First-principles data

Measurements on ZnCr2Se4 (Fd-3m) find a saturation moment per atom of 0.8571 μB (spinel, 2 K, magnetisation). When ZnCr2Se4 [Fd-3m] is calculated with rVV10, the magnetic moment is 0.9 μB per atom.
We ran HSEsol on triclinic CuWO4 [P-1] (remark: in its own antiferromagnetic order) and found that its magnetic moment is 0.0 μB per atom.
When EuIr2Si2 [I4/mmm] is calculated with HSE06, the magnetic moment is 1.4 μB per atom.
We ran vdW-DF2 on LaV2Al20 [Fd-3m] and found that its magnetic moment is 0.0 μB per atom.